formula & symmetry & case & method & remark & result & experiment \\
\hline
SrCd$_{2}$YTe$_{4}$ & P2/m, no. 10 & - & MACE-MPA-0 (machine-learned potential) & without LO-TO splitting & ω$_{max}$(Γ) 139 cm-1 & - \\
OsHBr$_{2}$Cl$_{4}$ & C2/m, no. 12 & -1% (100) biaxial strain & rev-vdW-DF2 & - & maximum site-projected spin moment 1.831 Bohr magnetons; strain energy per atom 0.762 meV/atom; mean in-plane stress σ$_{∥}$ (positive = tensile) -0.351 GPa & - \\
NaInP & P-1 & - & DFT-LDA & - & computed band gap 0.2 eV & - \\
triclinic CuWO4 & P-1 & +3% uniaxial strain along [001], other dimensions held & SOGGA & - & electronic DOS in a window of about ±0.4 eV centered on the Fermi energy 0.393 states/eV per atom; strain energy per atom 3.929 meV/atom; uniaxial stress (+ tensile, − compressive) 4.194 GPa & - \\
PdPt$_{2}$Al$_{4}$ & C2/m, no. 12 & - & SevenNet-0 (machine-learned potential) & without LO-TO splitting & ω$_{max}$(Γ) 373 cm-1 & - \\
Ta2MnFeIr2Al2 & P-4m2 & - & r²SCAN & - & computed band gap 0.0 eV & - \\
UCoGa$_{5}$ & P4/mmm, no. 123 & +1.5% (001) biaxial strain & GGA-PBEsol & - & cell volume per atom 17 Å³/atom & unstrained UCoGa5 (P4/mmm): volume = 17.24 Å³/atom (diffraction) \\
Ge3Si2C & P3m1 & at 6 GPa & GGA-PBEsol & - & cell volume per atom 17 Å³/atom & - \\